First-principles data

cubic SnS$_{2}$ (tin disulfide) [Fd$\bar{3}$m], Cr atom occupying a Sn lattice site | r2SCAN, against HSE06's band edges | defect's donor level, below the conduction-band bottom: 1.70 eV | defect's acceptor level, above the valence-band top: 0.68 eV | defect's deepest level, from the nearer band edge: 0.68 eV
cubic CrAl$_{7}$ [Fm$\bar{3}$m] | revTPSS | net magnetic moment: 0.41 μB per atom
Ta5W3 [P4/mmm], (103) surface | r2SCAN+rVV10 | surface energy: 3.41 J/m²
tetragonal SnSe$_{2}$ (tin diselenide) [I4/mcm], (112) facet | r2SCAN+rVV10 | work function: 4.42 eV [observed: SnSe2 (1T (CdI2-type), P-3m1): work function = 5.35 eV (film, (001) face, UPS)]
trigonal MnCo$_{3}$Ge$_{2}$ [P$\bar{3}$m1] | r2SCAN | shear modulus: 88 GPa | Young's modulus: 228 GPa
orthorhombic Sr$_{2}$PdSn$_{6}$ [Cmce], (111) facet | PBEsol | surface energy: 0.69 J/m²
trigonal ordered InSe$_{0.5}$S$_{0.5}$ [P3m1] | r2SCAN+rVV10 | formation energy: -0.52 eV per atom
W2C [Pbcn], (121) surface, slab: large | BEEF-vdW, on RPBE's structures | adsorption energy of H by BEEF-vdW: -0.75 eV
beta-chromium phosphate | r2SCAN+U+rVV10 (remark: with a gain too small to trust) | twist of the spin spiral: 242 ° per nm | period of the spin spiral: 15 Å | angle from collinear of the spiral's nearest spins that turn: 63 °
Li2TeS3 [P21/c], (001) surface | r2SCAN+rVV10 | surface energy: 0.37 J/m²
hexagonal Zr$_{5}$Sn$_{3}$S [P6$_{3}$/mcm] | r2SCAN | net magnetic moment: 0.00 μB per atom
orthorhombic TaRe [Cmmm] | r2SCAN | bulk modulus: 293 GPa